Simulation summary

compound & space group & case & functional & remark & result & experimental value \\
\hline
CdHg2Te3 (cadmium mercury telluride) & Pm & Au substitutional on Cd (Au_Cd) (site 1 of 2), 1 in 4 & PET-OMAD-S (machine-learned potential) & - & energy of substitution 1.15 eV & - \\
intermetallic FeCo2Ni(110) & P4mm & 3.5 Å film & HISS & - & magnetic moment 2.00 μB per atom & - \\
4H-GeC & P63mc & - & evGW0@r²SCAN & - & theoretical width of the largest electronic gap close to EF 2.875 eV; theoretical E_LUMO − E_HOMO 2.875 eV & - \\
intermetallic Mg14AgIn & P4/mmm & - & r2SCAN & - & electronic density of states near the Fermi level (within about 0.4 eV) 0.393 states/eV per atom & - \\
intermetallic V2Ru & P-3m1 & - & PBEsol & - & frequency of the lowest Γ-point optical mode (negative values denote imaginary frequencies) 221.2 cm^-1 & - \\
intermetallic FeCoNi2(11-20) & P-3m1 & 6.2 Å film & r2SCAN & - & mean NN distance 2.391 Å; z_max − z_min of the slab's atomic positions 5.048 Å; minimum interatomic distance 2.296 Å & - \\
Sr2Zn3Al4Si & P-4m2 & neutral Si interstitial, 30-atom cell, from the pure elements & PBEsol & - & energy of formation 2.56 eV & - \\
Hf3NbS8 & P-3m1 & neutral Nb interstitial, 36-atom cell, from the pure elements & HSE06+D3(BJ) & doubtful: it includes the strain energy of another functional's geometry & energy of formation -2.35 eV & - \\
intermetallic Mg2YAg & Cmcm & - & r2SCAN & - & a-axis lattice constant 4.469 Å; unit-cell parameter b 10.36 Å; unit-cell parameter c 8.058 Å & - \\
LuScS2Br2 & Pmm2 & free-standing 2D crystal, 2 layers & r²SCAN+D3(BJ) & - & energy of cleavage 0.23 J/m^2 & - \\
InZnVF6 & P312 & - & PET-OMat-S (machine-learned potential) & - & bulk modulus K 33 GPa & - \\
Ag3Zn3In & P63/m & - & HSE12s & - & electronic density of states near the Fermi level (within about 0.4 eV) 0.216 states/eV per atom & - \\
Pt3Al & Pm-3m & (311) surface, 3.5 Å film & HISS & doubtful & electronic density of states near the Fermi level (within about 0.2 eV) 0.618 states/eV per atom & - \\
cubic GeTe & Fm-3m & - & vdW-DF3-opt2 & - & arithmetic mean of the Voigt and Reuss shear moduli 43.75 GPa; modulus of elasticity (Hill average) 101.7 GPa; elastic stiffness constant C11 158.6 GPa; elastic stiffness constant C12 -3.92 GPa; elastic stiffness constant C44 28.15 GPa; Poisson's ratio (Voigt–Reuss–Hill average) 0.163 & GeTe (R3m): shear modulus = 23.4 GPa (ultrasonic pulse-echo time of flight); GeTe (rhombohedral, R3m): Young's modulus = 58.5 GPa (ceramic, 300 K, derived from ultrasonic sound velocities), Poisson's ratio = 0.25 (ceramic, 300 K, derived from ultrasonic sound velocities) \\
intermetallic MoRu6 & C2/m & - & r2SCAN & - & enthalpy of formation 0.09 eV per atom & - \\
intermetallic MoPd5(10-10) & P-62m & 16.5 Å film & PET-OMAD-S (machine-learned potential) & - & surface energy σ 1.93 J/m^2 & - \\